First-principles data

Q: What does PET-OMat-S (machine-learned potential) give for Co3IrP4Ti4 (space group No. 215)?
A: The compression modulus is 181 GPa.

Task: estimate the r2SCAN+D3(BJ) result for C22H32Se4 (space group P-1).
Answer: compression modulus 11 GPa

Task: estimate the DFT (LDA) result for disodium oxide (Na2O) (space group No. 136).
Answer: compression modulus 48 GPa
When Na2O (Fm-3m) is measured, the bulk modulus is 55.6 GPa (synchrotron powder X-ray diffraction in a diamond anvil cell).

Task: estimate the PET-OMAD-S (machine-learned potential) result for InN2Zr3 (space group No. 194).
Answer: compression modulus 152 GPa

Q: What does PET-MAD-S 1.6+D3(BJ) (machine-learned potential) give for In4GaAlAs6 (space group Cm)?
A: The compression modulus is 61 GPa.

Task: estimate the DFT-PBEsol result for AgCdLiSe4Si (space group No. 82).
Answer: compression modulus 46 GPa

Q: What does hybrid DFT (HSE06) give for InPb2 (space group No. 139)?
A: The compression modulus is 42 GPa.

Q: What does PET-OMat-S (machine-learned potential) give for Cd3MgSe2Te2 (space group No. 156)?
A: The compression modulus is 39 GPa.

Q: What does PET-OMat-S (machine-learned potential) give for Ti2V6Zr (space group No. 12) (at the lattice parameters of ZrTi2Nb6)?
A: The compression modulus is 39 GPa.

Q: What does optB86b-vdW give for FeIn4 (space group No. 229)?
A: The compression modulus is 64 GPa.

Task: estimate the DFT (LDA) result for strontium diiodide (SrI2) (space group No. 166).
Answer: compression modulus 17 GPa

Task: estimate the DFT (r2SCAN) result for Ag3FrK2Sb2 (space group No. 166).
Answer: compression modulus 21 GPa

Task: estimate the DFT (r2SCAN) result for N2PbZr (space group No. 166) (at the lattice parameters of CaZrN2).
Answer: compression modulus 254 GPa

Task: estimate the PET-OMat-S (machine-learned potential) result for Nb5Pb (space group No. 65).
Answer: compression modulus 152 GPa

Q: What does LDA+SOC give for H6PdRb2 (space group No. 225)?
A: The compression modulus is 18 GPa.

Q: What does SevenNet-l3i5 (machine-learned potential) give for Ba3Ga4Si2 (space group No. 12)?
A: The compression modulus is 40 GPa.

Task: estimate the MEAM (force field) result for Ni3Ti (space group No. 59).
Answer: compression modulus 145 GPa

Q: What does DFT-PBEsol give for niobium monophosphide (NbP) (space group No. 62)?
A: The compression modulus is 201 GPa.
In experiments on NbP (I41md), the bulk modulus is 207 GPa (synchrotron XRD in a diamond anvil cell).

Task: estimate the DFT-PBEsol result for Al4Mo3 (space group No. 139).
Answer: compression modulus 162 GPa

Q: What does PET-OMat-S (machine-learned potential) give for Co2Ti (space group No. 12)?
A: The compression modulus is 171 GPa.

Q: What does DFT (r2SCAN) give for O6Rb2RuSc (space group No. 225) (at the lattice parameters of K2ScRuO6)?
A: The compression modulus is 168 GPa.

Task: estimate the MACE-MPA-0 (machine-learned potential) result for C6Hf3Si2W (space group No. 156).
Answer: compression modulus 159 GPa

Task: estimate the PET-MAD-S 1.6 (machine-learned potential) result for Ge2MgSSe2 (space group P-3m1).
Answer: compression modulus 63 GPa

Task: estimate the PET-OMat-S (machine-learned potential) result for Ba6NiZn (space group No. 163).
Answer: compression modulus 11 GPa